hexagonal Ni7Al2Ga2 (#187) (ε_biax = -1% in the (0001) plane) was studied in DFT-PBE, where its volume per atom equals 12.3 A^3/atom.
orthorhombic TaNbAs2 (#44) (ε_biax = +1% in the (001) plane) was studied in rSCAN, where its volume per atom equals 17.6 A^3/atom.
Within DFT-PBEsol, rhombohedral Ga4AsSb3 (#160) (ε_biax = +4.5% in the (0001) plane) is found to have a volume per atom of 29.0 A^3/atom.
Within DFT (r2SCAN), BaTi2SnO6 (P4/mmm) is found to have a volume per atom of 12.4 A^3/atom.
Within PET-MAD-S 1.6 (machine-learned potential), orthorhombic Ba2TiSnO6 (#38) (ε_[001] = +2.4%, uniaxial) is found to have a volume per atom of 13.8 A^3/atom.
tetragonal Ba2CaWO6 (barium calcium tungstate) (#87) was studied in DFT (r2SCAN), where its volume per atom equals 14.9 A^3/atom. As measured, it has a volume of 14.76 Å³/atom (diffraction).
orthorhombic EuHg2P4 (#70) was studied in PBE+U, where its volume per atom equals 23.7 A^3/atom.
trigonal SnGe6Pb (#156) (ε_biax = +0.75% in the (0001) plane) was studied in SevenNet-0 (machine-learned potential), where its volume per atom equals 28.1 A^3/atom.
tetragonal MgAlLuO4 (#107) was studied in DFT-PBE, where its volume per atom equals 11.2 A^3/atom.
tetragonal Cs5Sr2Bi3 (#139) was studied in DFT (r2SCAN), where its volume per atom equals 51.4 A^3/atom.
orthorhombic InAlAsBi (#25) (ε_biax = -2% in the (100) plane) was studied in PBEsol+D3, where its volume per atom equals 29.0 A^3/atom.
orthorhombic CdZn3O4 (#38) (ε_biax = +4.5% in the (001) plane) was studied in DFT-PBE, where its volume per atom equals 13.6 A^3/atom.
hexagonal RhCo4Ag (#174) (ε_biax = +1.5% in the (10-10) plane) was studied in DFT-PBE, where its volume per atom equals 12.9 A^3/atom.
Zn6B2C3O3 (Pmm2) (at 9 GPa) was studied in DFT (LDA), where its volume per atom equals 9.8 A^3/atom.
cubic In (indium) (#229) was studied in AM05, where its volume per atom equals 25.8 A^3/atom. In the lab, In (I4/mmm) shows a volume of 26.02 Å³/atom (diffraction).
Ru (ruthenium) (under 2.5 GPa pressure) was studied in SevenNet-0 (machine-learned potential), where its volume per atom equals 13.8 A^3/atom. When Ru (P63/mmc) at ambient pressure is measured, the volume is 13.57 Å³/atom (diffraction).
monoclinic InAlGaP3 (#8) was studied in DFT (LDA), where its volume per atom equals 21.4 A^3/atom.
cubic Rh2P (dirhodium phosphide) (#225) was studied in DFT (r2SCAN), where its volume per atom equals 14.0 A^3/atom. Experiment gives it a volume of 13.85 Å³/atom (diffraction).
Within DFT-PBEsol, MnRu4 (R-3m) is found to have a volume per atom of 12.9 A^3/atom.
Within PET-OMat-S (machine-learned potential), tetragonal YSc3InN5 (#107) is found to have a volume per atom of 12.5 A^3/atom.
Within MACE-MPA-0 (machine-learned potential), cubic Li2O (lithium oxide) (#224) is found to have a volume per atom of 12.7 A^3/atom. In experiments on Li2O (Fm-3m), the volume is 8.22 Å³/atom (diffraction).
AgAsBr4 (C2/m) was studied in vdW-DF-cx, where its volume per atom equals 28.0 A^3/atom.
Within DFT (r2SCAN), trigonal Cd2SSe (#156) is found to have a volume per atom of 27.2 A^3/atom.
AlBNP (P-6m2) was studied in DFT (LDA), where its volume per atom equals 15.2 A^3/atom.
Within DFT (r2SCAN), InAuO (Cmme) (at 3 GPa) is found to have a volume per atom of 19.1 A^3/atom.
hexagonal Ta2CN (#187) (ε_[0001] = -1.2%, uniaxial) was studied in SevenNet-0 (machine-learned potential), where its volume per atom equals 11.3 A^3/atom.
monoclinic GeSi5N8 (#6) (ε_biax = +2.25% in the (001) plane) was studied in DFT-PBEsol, where its volume per atom equals 11.1 A^3/atom.
orthorhombic AgSe (#66) was studied in DFT (LDA), where its volume per atom equals 24.0 A^3/atom.
Within DFT (LDA), CuPt-ordered InGaAs2 (#160) is found to have a volume per atom of 24.9 A^3/atom.
Within GFN1-xTB (tight binding), AlGaPAs (P-4m2) is found to have a volume per atom of 22.2 A^3/atom.
Within BLYP, rhombohedral YGaS3 (#161) (under 0.5 GPa pressure) is found to have a volume per atom of 25.9 A^3/atom.
hexagonal In2SeS (#187) (ε_[11-20] = -0.5%, uniaxial) was studied in PET-OMAD-S+D3(BJ) (machine-learned potential), where its volume per atom equals 26.0 A^3/atom.